First-principles data

zavaritskite (BiOF) (P4/nmm) / r²SCAN / volume per atom 15 Å^3/atom; vs experiment: volume = 14.57 Å³/atom (diffraction)
cubic Rb2LiGdCl6 (Fm-3m, #225) / r2SCAN+rVV10 / volume per atom 27 Å^3/atom
orthorhombic CaCo3O4 (Pmn2_1, #31) / r2SCAN+U / volume per atom 13 Å^3/atom
A15 W / PBE / volume per atom 16 Å^3/atom; vs experiment: volume = 16.42 Å³/atom (diffraction)
tetragonal RbAu4In2 (I4/mcm, #140) / PBE / volume per atom 25 Å^3/atom; vs experiment: volume = 23.06 Å³/atom (293 K, diffraction)
monoclinic BaLaI4 (C2/c, #15) / r²SCAN / volume per atom 42 Å^3/atom; vs experiment: volume = 40.71 Å³/atom (diffraction)
K4Fe3Cl12 (I4/mmm) / r2SCAN+U+rVV10 / volume per atom 25 Å^3/atom
TlMn2Cl6 (Pc) / r²SCAN / volume per atom 25 Å^3/atom